Calculated properties

## AlN (Fm-3m, no. 225)
PBE results
density: 4.022 g/cm³
mean distance to the nearest neighbour: 2.038 Å
lattice constant a: 4.076 Å
mean distance from the Al site to its 6 nearest neighbours: 2.038 Å
experiment: a = 4.045 Å (rock-salt (B1), X-ray powder diffraction); AlN (hexagonal, P63mc): density 3.26 g/cm³ (theoretical)

## SrLaMn3O7 (P21)
PBE+U results
energy of formation: -2.56 eV/atom

## AlPbTe (R-3m, no. 166)
rev-vdW-DF2 results
density: 6.191 g/cm³
mean distance to the nearest neighbour: 2.739 Å
lattice constant a: 3.954 Å
lattice constant c: 42.99 Å
mean distance from the Al site to its 4 nearest neighbours: 2.720 Å

## Na2MgSn (P63/mmc), +3% biaxial strain in the (0001) plane, other dimensions held
PBEsol results
energy relative to the unstrained cell: 10.81 meV/atom
mean in-plane stress, positive in tension: 2.106 GPa

## CoNiAl₄ (R-3m, no. 166)
PET-OMat-S (machine-learned potential) results
elastic constant C44: 42.40 GPa
Poisson's ratio (Hill average): 0.331
longitudinal speed of sound in a polycrystal: 6.367 km/s
transverse speed of sound in a polycrystal: 3.204 km/s
elastic Debye temperature: 432.2 K

## NaAuC2N2 (R-3), at 7.5 GPa
HSE06 results
theoretical band gap: 0.97 eV

## Ti2Nb2VN5 (R3m)
r2SCAN results
density of states within about 0.2 eV of the Fermi level: 0.480 states/eV per atom

## InSb, biaxially strained by +1% in the (001) plane
PBEsol results
volume: 35.0 Å³/atom
experiment: unstrained InSb (F-43m): volume 33.85 Å³/atom (diffraction)

## Fe₂PtPd (Cmcm, no. 63)
PBE results
volume: 13.9 Å³/atom

## Pb₂CdI₆ (P3m1, no. 156)
HSE06@PBE results
theoretical band gap: 2.58 eV

## ScGe₂SbTe₅ (P3m1, no. 156), biaxially strained by +1.5% in the (0001) plane
LDA results
theoretical band gap: 0.39 eV

## tetragonal HfO₂, at 8 gigapascals
PBE results
volume: 10.9 Å³/atom
experiment: HfO2 (P21/c) at ambient pressure: volume 11.53 Å³/atom (diffraction)

## ordered HgS₀.₅Te₀.₅ (P3m1, no. 156), +1% biaxial strain parallel to (0001), zero out-of-plane strain
PET-OMat-S (machine-learned potential) results
remark: without LO-TO splitting
top optical phonon: 213 cm-1

## ordered CdS₀.₅Se₀.₅ (P3m1, no. 156), biaxially strained by -3% in the (0001) plane
PBE results
lowest optical phonon at the zone centre (negative if imaginary): 33.66 cm⁻¹

## TaP (I4₁md, no. 109), under uniaxial strain of -1.5% in the [100] direction
PET-OMAD-S (machine-learned potential) results
volume: 15.4 Å³/atom

## ε-In₂S₃, biaxially strained by -1.5% in the (11-20) plane
HSE06@PBE results
theoretical smallest direct gap: 1.773 eV
experiment: unstrained In2S3 (β, I41/amd): smallest direct gap 2.03 eV (300 K, optical)

## In4S3Te3 (C2/m), at 3 GPa
r2SCAN+D3(BJ) results
lattice constant a: 18.78 Å
lattice constant b: 3.981 Å
lattice constant c: 6.835 Å
density: 6.122 g/cm³
mean distance to the nearest neighbour: 2.676 Å

## RuPdNiSi₆ (I4mm, no. 107)
PBEsol results
density of states within about 0.2 eV of the Fermi level: 0.299 states/eV per atom

## YAlO₃ (R32, no. 155), under uniaxial strain of +1.2% in the [1-100] direction
WC results
theoretical smallest direct gap: 4.156 eV

## TiSnS₂Se₂ (Cm, no. 8), under uniaxial strain of -3.6% in the [100] direction
PET-OMat-S (machine-learned potential) results
energy relative to the unstrained cell: 5.010 meV/atom
uniaxial stress, positive in tension: -1.878 GPa

## ordered Sr₀.₅Ca₀.₅RuO₃ (I-42m, no. 121)
PBE results
lattice constant a: 5.495 Å
lattice constant c: 8.002 Å
density: 5.854 g/cm³
mean distance to the nearest neighbour: 2.097 Å
shortest distance from Ru to its first shell of neighbours: 1.999 Å
longest distance from Ru to its first shell of neighbours: 2.001 Å

## Ba₂FeTaO₆ (P4/mmm, no. 123), at 12 gigapascals
PBE results
density of states within about 0.2 eV of the Fermi level: 0.259 states/eV per atom
spin polarisation near the Fermi level: -36.47 %
largest spin moment on one atom: 3.297 μB

## HfNbCN (P3m1, no. 156)
PBE results
lowest optical phonon at the zone centre (negative if imaginary): 157.8 cm⁻¹

## ordered Sn₀.₅Ge₀.₅Bi₂Se₄ (C2/m, no. 12)
rVV10 results
shear modulus (Hill average): 23.43 GPa
Young's modulus (Hill average): 58.75 GPa
Poisson's ratio (Hill average): 0.253